Simulation summary

With HISS, we obtain for YIn4N5 (space group I-4m2, #119) a computed energy band gap of 1.64 eV.
With HSE06+D3(BJ), we obtain for stibnite (antimony(III) sulfide) a computed energy band gap of 1.83 eV. Experiment gives it a band gap of 1.78 eV (direct).
Calculations on CsZnCuSe2 (space group Cmme, #67) with HSE06 yield a volume per atom of 28.5 Å^3/atom.
With HSE12s, we obtain for Co2AlGe (space group P4/mmm, #123) (in the unit cell of Co2AlSi) a lowest q = 0 optical phonon frequency ν_opt (minus sign if imaginary) of 199.4 cm^-1.
Calculations on Hf2ZrS2Se4 (space group C2/m) (-1% biaxial strain in the (001) plane) with r2SCAN+D3(BJ) yield a computed energy band gap of 0.77 eV.
Calculations on TiTaNb (space group I4mm, #107) with AM05 yield a volume per atom of 17.2 Å^3/atom.
Calculations on MoAl3Cu2 (space group P4/mmm, #123) with HSE06 (remark: doubtful) yield an average DOS within approximately ±0.2 eV of the Fermi level of 0.438 states/eV per atom.
Calculations on beryllia (space group I4/m, #87) with AFQMC yield a cohesive energy Ec of 6.079 eV per atom. In the lab, BeO (P63mc) shows a cohesive energy of 6.12 eV per atom (heats of formation).
With LDA, we obtain for α-VIr (space group Cmmm, #65) (uniaxially strained by +2.4% along [010]) an average DOS within approximately ±0.2 eV of the Fermi level of 0.703 states/eV per atom, a mean carrier speed at the Fermi energy of 2.724 10⁵ m/s, a ΔE vs. the undeformed cell of 6.500 meV atom⁻¹ and a uniaxial stress (tension positive) of 6.535 GPa.
With AM05, we obtain for SnGe2S6 (space group C2/c, #15) (remark: doubtful) a mh* (harmonic average over directions) of 1.587 m_0.
With r2SCAN, we obtain for Sr4SbBiO (space group I4mm) (remark: doubtful: two programs disagree under PBEsol) an average high-frequency dielectric constant of 7.594 and a polarization-averaged long-wavelength refractive index of 2.756.
With MACE-MPA-0 (machine-learned potential), we obtain for Ag2CdGeS4 (space group I-4) a volume per atom of 23.8 Å^3/atom.
With PBEsol, we obtain for Nb4Au (space group C2/m, #12) an average DOS within approximately ±0.2 eV of the Fermi level of 0.907 states/eV per atom, a Hill shear modulus of 57.24 GPa, an isotropic Young's modulus in the Voigt–Reuss–Hill (VRH) scheme of 155.8 GPa, a Hill-averaged Poisson ratio of 0.361, a vL (polycrystal) of 4.912 km s⁻¹ and a polycrystalline transverse sound velocity of 2.291 km s⁻¹.
With rev-vdW-DF2, we obtain for 2H-molybdenum ditelluride (-2% isotropic strain within the (0001) plane) a computed lowest direct band-gap energy E_dir of 1.146 eV. In experiments on MoTe2 (P63/mmc), the smallest direct gap is 1.06 eV (roughly, as the A exciton's energy, at an unstated temperature, by spectroscopic ellipsometry, on exfoliated multilayer flakes).
Calculations on KB2TaO6 (space group R-3, #148) with HSE06+BSE yield a ground-state direct-exciton binding energy of 1.362 eV, a lowest bright exciton energy of 4.241 eV and a refractive index at λ = 589 nm from the Bethe–Salpeter equation of 1.884.
With r2SCAN, we obtain for scandium(III) oxide (space group R-3, #148) (remark: without LO-TO splitting) a maximum zone-center phonon frequency (no LO-TO splitting) of 655 cm^-1. Experiment gives Sc2O3 (Ia-3) a highest zone-centre phonon of 669 cm⁻¹ (powder, Raman).
Calculations on LaZnPO (space group R-3m, #166) with PET-OMat-S (machine-learned potential) yield a lowest q = 0 optical phonon frequency ν_opt (minus sign if imaginary) of 75.14 cm^-1, an average κL at 300 K of 5.979 W m⁻¹ K⁻¹, an in-plane (⊥ c) lattice thermal conductivity at 300 K of 7.107 W m⁻¹ K⁻¹, a κL along the c axis at 300 K of 3.723 W m⁻¹ K⁻¹ and an average lattice thermal conductivity of the isotopically pure crystal at 300 K of 6.059 W m⁻¹ K⁻¹.
Calculations on LaAuO2 (space group R-3m, #166) ((0001) in-plane biaxial strain of +1.5%, no out-of-plane cell relaxation) with HSE06 yield an average nearest-neighbor distance of 2.123 Å, a minimum first-shell distance around Au of 2.009 Å and a maximum distance from Au to its first-shell neighbors of 2.009 Å.
With DD-r2SCANH, we obtain for Mg2PbSe4 (space group I-42m) a computed energy band gap of 1.87 eV.
With r2SCAN, we obtain for GaAl2N3 (space group P3m1, #156) (uniaxially strained by -3% along [0001]) a ΔE vs. the undeformed cell of 13.29 meV atom⁻¹ and a uniaxial stress (tension positive) of -13.00 GPa.
With r2SCAN, we obtain for Li2CdSiSe4 (space group I-4, #82) (uniaxially strained by -2.4% along [100]) a ΔE vs. the undeformed cell of 1.286 meV atom⁻¹ and a uniaxial stress (tension positive) of -0.690 GPa.
Calculations on Co3N (space group P6322) (+1.5% uniaxial strain along [0001]) with r2SCAN yield a mean strain normal to the load axis of -0.531 %.
With r2SCAN, we obtain for SC16 gallium(III) arsenide (+1.5% isotropic strain within the (111) plane) (remark: doubtful: differences from other cells or methods may come from unequal k-meshes, smearings or other settings; without LO-TO splitting) a maximum zone-center phonon frequency (no LO-TO splitting) of 253 cm^-1. As measured, unstrained GaAs (F-43m) has a highest zone-centre phonon of 268.2 cm⁻¹ (far-infrared ellipsometry).
With sX-LDA, we obtain for GaCl2Br (space group C2/m, #12) (under 1.5 GPa pressure) a computed energy band gap of 4.56 eV.
With vdW-DF2, we obtain for BaPtGa (space group P6_3/mmc, #194) a volume per atom of 29.5 Å^3/atom.
Calculations on 1T-hafnium diselenide (uniaxially strained by +0.8% along [1-100]) with PET-MAD-S 1.6+D3(BJ) (machine-learned potential) yield a ΔE vs. the undeformed cell of 0.509 meV atom⁻¹ and a uniaxial stress (tension positive) of 0.843 GPa.
Calculations on WPt2Cu (space group Pmmm, #47) with r2SCAN yield a volume per atom of 14.4 Å^3/atom.
Calculations on Hf4RhZn (space group P4/mmm, #123) with HSE06 yield a stiffness matrix element C33 of 165.6 GPa, a stiffness matrix element C44 of 81.86 GPa, a Hill-averaged Poisson ratio of 0.289, a vL (polycrystal) of 4.130 km s⁻¹, a polycrystalline transverse sound velocity of 2.251 km s⁻¹ and an elastic Debye temperature θD of 278.4 K.
With PBEsol, we obtain for Ti3Pt2NiGa3 (space group P-62m) a volume per atom of 14.5 Å^3/atom.
With LDA, we obtain for barium zincate (space group P3_121, #152) (uniaxially strained by -2% along [1-100]) a computed lowest direct band-gap energy E_dir of 2.312 eV.
Calculations on RaTe2 (space group C2/c, #15) with PBEsol yield a bulk modulus B0 of 26 GPa.
With evGW@r2SCAN, we obtain for magnesium metasilicate (space group R32, #155) a computed lowest direct band-gap energy E_dir of 9.129 eV. In experiments on MgSiO3 (enstatite, Pbca), the band gap is 8.8 eV (300 K, normal-incidence specular reflectance).